Simulation summary

| compound | space group | system | experimental value | functional | volume [Å³ per atom] |
|---|---|---|---|---|---|
| indium(I) bromide | Fm-3m, cubic | - | InBr (Cmcm): volume 32.67 Å³/atom (diffraction) | r2SCAN | 36.4 |
| Tl2PtI6 | P21/c | - | - | r²SCAN+rVV10 | 36.0 |
| HfOs intermetallic | Pm-3m, cubic | - | volume 16.99 Å³/atom (diffraction) | r2SCAN | 17.0 |
| TiTc | Pm-3m | - | volume 15.04 Å³/atom (diffraction) | PBE | 15.0 |
| platinum silicide PtSi39 | I-4, tetragonal | spin-unpolarized | - | r2SCAN | 20.1 |
| Cs3NaMo2O8 | P-3m1 | - | - | r2SCAN | 20.5 |
| Zr2Te2IBr | Pmn21, orthorhombic | - | - | r²SCAN+rVV10 | 30.9 |
| K3ZnAlO4 | I222 | - | - | r2SCAN | 18.5 |